Simulation summary

The (100) face of Cu2GaAlS4 (I-4, tetragonal) was studied in r²SCAN, where its specific surface energy equals 0.99 J/m^2.
Within r²SCAN, the (312) face of Nb6OsAl (Pm-3, cubic) is found to have a specific surface energy of 2.67 J/m^2.
Within r²SCAN, Zr(SO4)2 (Pnma, orthorhombic) is found to have a cell volume per atom of 11.8 Å3/atom. In experiments on it, the volume is 11.60 Å³/atom (diffraction).
The (312) surface of NiZnGa (P42/mmc) (no spin) was studied in r²SCAN, where its specific surface energy equals 1.49 J/m^2.
double perovskite Cs2NaTbCl6 was studied in r2SCAN+rVV10, where its D_calc equals 3.62 g/cm^3 and its formation energy with respect to competing phases equals -29 meV atom⁻¹.
MnSn7O16 (Immm) was studied in r2SCANh, where its magnetic moment equals 0.00 μ_B/atom.
Cu3Ag (P4/nmm, tetragonal) was studied in r2SCAN, from the elastic constants, where its compressional wave speed in the polycrystal equals 4.40 km/s, its polycrystalline shear wave velocity v_s equals 1.88 km/s and its elastic Debye temperature equals 277 K.
NaCuTe (P4/nmm, tetragonal) was studied in r2SCANh, where its ΔE_f equals -0.65 eV atom⁻¹.
The (021) face of B33 ZrAl was studied in r²SCAN, where its E_vac − E_F equals 4.46 eV.
TmBiO3 (R3c, rhombohedral) was studied in HSE06, where its D_calc equals 9.00 g/cm^3 and its formation energy with respect to competing phases equals 44 meV atom⁻¹.
MgCd2Se3 (Cmc21, orthorhombic) was studied in r²SCAN, where its formation energy with respect to competing phases equals 2 meV atom⁻¹ and its cohesion energy equals 2.90 eV atom⁻¹.
The (101) face of C54 TiSi2 was studied in r²SCAN, where its specific surface energy equals 2.01 J/m^2.